First-principles data

## MgScPtZn (F-43m)
HSE06 results
calculated band gap Eg: 0.0 eV

## double perovskite LiLa₂NbO₆, sheared by +4.5% between the [001] and [010] axes
HSE06 results
calculated band gap Eg: 5.1 eV

## BeAu₂GeO₄ (I-4)
r2SCAN results
density of states within about 0.4 eV of the Fermi energy: 0.468 states/eV per atom
maximum phonon frequency at Γ (simulation cell): 807.8 cm^-1

## Cu₄MnSe₄ (I-42m), 16 GPa
N12 results
density of states within about 0.2 eV of the Fermi energy: 0.312 states/eV per atom
spin polarization ratio near the Fermi energy: 99.95 %
maximum spin magnetic moment on a single atom: 2.798 μB

## MgZnO2 (P-4m2)
rigid-ion Morse (force field) results
volume per atom: 12 Å³ per atom

## CoNiFe (Imm2)
PBEsol results
B0: 220 GPa
experiment: CoNiFe (alloy, Fm-3m): bulk modulus 177 GPa (from single-crystal sound velocities)

## NbRhCu₄ (F-43m)
PET-MAD-S 1.6 (machine-learned potential) results
lowest optical phonon frequency at Γ (imaginary shown as negative): 110.9 cm^-1

## Zn₃Se₂Te (Imm2), +3% (001) biaxial strain
PBEsol results
remark: doubtful
orientationally averaged electronic relative permittivity εr,∞: 8.238
long-wavelength index of refraction (isotropic average): 2.870